DFT results

According to r²SCAN, CsHgBr₃ (Pm3̄m) (uniaxial strain ∥ [111]: -1%) has a volume of 35.2 Å³ per atom. In the lab, unstrained CsHgBr3 (Pm-3m) shows a volume of 38.42 Å³/atom (diffraction).

According to PW91, ordered W₀.₅Mo₀.₅B₂ (R3̄m) (+1.5% biaxial strain parallel to (101̄0)) has a density of states within about 0.4 eV of the Fermi level of 0.295 states/eV per atom.

According to GGA-PBEsol, ordered Al₀.₅In₁.₅O₃ (Cm) has a density of 6.385 g/cm³, a mean distance to the nearest neighbour of 1.994 Å, a lattice constant a of 11.74 Å, a lattice constant b of 3.198 Å, a lattice constant c of 6.680 Å and a β of the conventional cell of 104.2 °.

At the GGA-PBEsol level, Cd2Zn2SeSTe2 (P3m1) shows a volume of 27.0 Å³ per atom.

At the vdW-DF-C09 level, BaSc₂SnO₆ (R32) shows a calculated band gap of 1.12 eV.

At the GGA-PBE level, AuInSn2 (P-3m1) shows a volume of 27.5 Å³ per atom.

At the PET-OMat-S (machine-learned potential) level, Ti₄Co₇Ge₃Si₃ (R3m) (-2% biaxial strain parallel to (0001)) shows a volume of 12.4 Å³ per atom.

According to PBE+D3, thortveitite-type indium digermanate (C2/m) (P = 3 GPa) has a calculated band gap of 1.92 eV. In experiments on In2Ge2O7 (C2/m) at ambient pressure, the band gap is 4.43 eV.

At the GFN1-xTB (tight binding) level, zinc-blende gallium monoarsenide (+0.75% biaxial strain parallel to (110)) shows an energy relative to the unstrained cell of 0.895 meV/atom and a mean in-plane stress, positive in tension of 0.809 GPa.

According to GGA-PBE, PdCoB2 (Pmn21) has a density of states within about 0.2 eV of the Fermi level of 0.461 states/eV per atom.

According to r²SCAN, cobalt metal (Fm3̄m) (-2.4% biaxial strain parallel to (001)) has a volume of 10.6 Å³ per atom. As measured, unstrained Co (Fm-3m) has a volume of 11.17 Å³/atom (diffraction).

According to GGA-PBE, Cd₃STe₂ (Cm) (-1.2% biaxial strain parallel to (001)) has a volume of 31.9 Å³ per atom.

At the PBE0@PBE level, Si3Ge3N8 (Pm) (+2.4% biaxial strain in the (001) plane, other dimensions held) shows a calculated smallest direct gap of 4.898 eV.

According to r²SCAN, YGaAl₂N₄ (C2/m) (uniaxial strain ∥ [100]: +1%) has a volume of 10.3 Å³ per atom.

At the SevenNet-0 (machine-learned potential) level, HfMo₃N₄ (P3̄m1) (-4.5% biaxial strain parallel to (0001)) shows an energy relative to the unstrained cell of 79.79 meV/atom and a mean in-plane stress, positive in tension of -32.12 GPa.

At the PET-OMat-S (machine-learned potential) level, CaB2PtO6 (R-3) shows an elastic constant C44 of 39.81 GPa, a Poisson's ratio (Hill average) of 0.324, a longitudinal speed of sound in a polycrystal of 5.868 km/s, a transverse speed of sound in a polycrystal of 2.992 km/s and an elastic Debye temperature of 449.2 K.

At the WC level, CuPt₇ (Fm3̄m) (remark: doubtful) shows a density of states within about 0.2 eV of the Fermi level of 1.162 states/eV per atom.

At the revPBE+D3(BJ) level, Ga₅AlN₅P (P3m1) (+1.5% shear deformation between [11̄00] and [112̄0]) shows a density of states within about 0.4 eV of the Fermi level of 0.046 states/eV per atom.

According to HSE06, Ga₂AlSb₃ (P3m1) has a calculated band gap of 0.62 eV.

At the LAK level, TaW₂MoS₈ (Pmm2) shows a density of states within about 0.4 eV of the Fermi level of 0.197 states/eV per atom.

At the CHGNet 0.3.0 (machine-learned potential) level, La₃In₄Ge (I4/mcm) (+0.75% biaxial strain parallel to (110)) shows an energy relative to the unstrained cell of 0.415 meV/atom and a mean in-plane stress, positive in tension of 0.311 GPa.

At the GGA-PBE level, a sheet of HfSeTe (+1.2% biaxial strain in its plane) shows an energy relative to the unstrained cell of 1.915 meV/atom and a mean in-plane stress, positive in tension of 0.724 N/m.

According to GGA-PBE, La₄NiCd (F4̄3m) has a formation energy of -0.26 eV per atom.

According to SevenNet-l3i5 (machine-learned potential), ordered InP₀.₅As₀.₅ (Pm) has an elastic Debye temperature of 253.7 K.